Simulation summary

sphalerite zinc telluride, -0.5% equibiaxial strain in (001) | DFT (PBEsol) | harmonic mean of the directional hole effective masses 0.185 m₀ | VRH shear modulus G 24.18 GPa | E<sub>VRH</sub> 62.96 GPa | E<sub>strained</sub> − E<sub>unstrained</sub> 0.502 meV per atom | Poisson's ratio (Voigt–Reuss–Hill average) 0.302 [experiment: unstrained ZnTe (F-43m): shear modulus = 23.5 GPa, Young's modulus = 60 GPa (polycrystal, 298 K), Poisson's ratio = 0.3; unstrained ZnTe (zincblende, F-43m): hole mass = 0.68 m_e (300 K)]
vacancy-ordered double perovskite Cs2TeCl6 in Fm-3m | DFT (PBEsol) | harmonic mean of the directional hole effective masses 2.071 m₀
wurtzite carborundum, shear strain of +2.25% between the [0001] and [11-20] directions | r²SCAN+rVV10 | harmonic mean of the directional hole effective masses 0.665 m₀ | E<sub>strained</sub> − E<sub>unstrained</sub> 2.684 meV per atom | shear stress τ 3.713 GPa [experiment: unstrained SiC (4H, P63mc): hole mass = 1 m_e (300 K)]
cubic zinc monosulfide, +1.6% equibiaxial strain in (001) | r2SCAN meta-GGA | harmonic mean of the directional hole effective masses 0.397 m₀ | E<sub>strained</sub> − E<sub>unstrained</sub> 2.677 meV per atom | half-trace of the in-plane stress tensor (compression negative) 1.387 GPa [experiment: unstrained ZnS (zincblende, F-43m): hole mass = 0.59 m_e (300 K)]
GaAlP<sub>2</sub> in P-4m2, No. 115, -1% equibiaxial strain in (001) | r2SCAN meta-GGA | harmonic mean of the directional hole effective masses 0.292 m₀ | E<sub>strained</sub> − E<sub>unstrained</sub> 1.781 meV per atom | half-trace of the in-plane stress tensor (compression negative) -1.513 GPa
AlBNP in P3m1, No. 156 | DFT (PBE) | harmonic mean of the directional hole effective masses 0.396 m₀
zinc blende indium monophosphide in F-43m, No. 216, at 4 GPa | DFT (PBEsol) | harmonic mean of the directional hole effective masses 0.146 m₀ | VRH shear modulus G 31.70 GPa | E<sub>VRH</sub> 84.57 GPa | elastic stiffness c11 111.1 GPa | elastic stiffness c12 71.71 GPa [experiment: InP (F-43m) at ambient pressure: hole mass = 0.64 m_e (weighted average), shear modulus = 34.3 GPa (isotropic average of measured elastic constants); InP (cubic ZnS structure, F-43m) at ambient pressure: C12 = 57.6 GPa; InP (zinc-blende, F-43m) at ambient pressure: C11 = 102.2 GPa (single crystal, 298 K, average of three measurements, ultrasound velocity); InP (zincblende, F-43m) at ambient pressure: Young's modulus = 92 GPa (single crystal, 300 K, any direction within (111) plane, derived from measured elastic constants, ultrasound velocity)]
zinc blende cadmium monosulfide, -2.25% equibiaxial strain in (111) | DFT (PBEsol) | harmonic mean of the directional hole effective masses 0.274 m₀ | VRH shear modulus G 16.41 GPa | E<sub>VRH</sub> 45.54 GPa | E<sub>strained</sub> − E<sub>unstrained</sub> 7.919 meV per atom | half-trace of the in-plane stress tensor (compression negative) -2.249 GPa [experiment: unstrained CdS (hexagonal, P63mc): shear modulus = 15 GPa (293 K, polycrystal average from single-crystal data), Young's modulus = 42 GPa (293 K, polycrystal average from single-crystal data); unstrained CdS (wurtzite, P63mc): hole mass = 0.8 m_e]
B2AsSb in R3m, +3% uniaxial strain along [0001] | PBE+D3 | harmonic mean of the directional hole effective masses 0.232 m₀
CsNa<sub>3</sub>F<sub>4</sub> in Pm-3m, No. 221 | DFT (PBEsol) (remark: doubtful) | harmonic mean of the directional hole effective masses 0.997 m₀
halite (common salt) | DFT (PBEsol) | harmonic mean of the directional hole effective masses 1.240 m₀
KMgH3 in Pm-3m, -2.25% uniaxial strain along [111] | DFT (PBEsol) | harmonic mean of the directional hole effective masses 0.643 m₀ | VRH shear modulus G 35.38 GPa | E<sub>VRH</sub> 81.80 GPa | uniaxial stress (tension positive) -2.101 GPa | Poisson's ratio (Voigt–Reuss–Hill average) 0.156
HfPdSi in F-43m, No. 216 | r2SCAN meta-GGA | harmonic mean of the directional hole effective masses 0.473 m₀ | VRH shear modulus G 66.58 GPa | E<sub>VRH</sub> 175.3 GPa | elastic stiffness c11 218.2 GPa | elastic stiffness c12 129.2 GPa
rock-salt SrO in Fm-3m, +1% biaxial strain in the (111) plane, other dimensions held | GLLB-SC (remark: doubtful) | harmonic mean of the directional hole effective masses 1.340 m₀